First-principles data

vdW-DF2 gives SrAg5 (P6/mmm, #191) a volume of 24.5 A^3/atom. When SrAg5 (P6/mmm) is measured, the volume is 21.47 Å³/atom (diffraction).
r²SCAN+SOC gives Pd3Zn (I4/mmm) a volume of 14.5 A^3/atom.
PET-OMat-S (machine-learned potential) predicts that kesterite AgCuZnSnSe4 has a volume of 25.5 A^3/atom.
r²SCAN predicts that Pb3Sn2S2Se3 (R3m, #160) (-0.5% (11-20) biaxial strain) has a volume of 27.4 A^3/atom.
r²SCAN gives Sc2IrCo (Fm-3m, #225) a volume of 16.2 A^3/atom.
PET-OMat-S (machine-learned potential) predicts that HfZrTiN3 (P3m1) has a volume of 11.2 A^3/atom.
PET-OMat-S (machine-learned potential) gives MgSiO3 (R3c) (at 6 GPa) a volume of 8.4 A^3/atom. Experiment gives MgSiO3 (Pbca) at ambient pressure a volume of 10.41 Å³/atom (diffraction).
PET-OMat-S (machine-learned potential) gives Ba2PdLi (R3m, #160) a volume of 40.5 A^3/atom.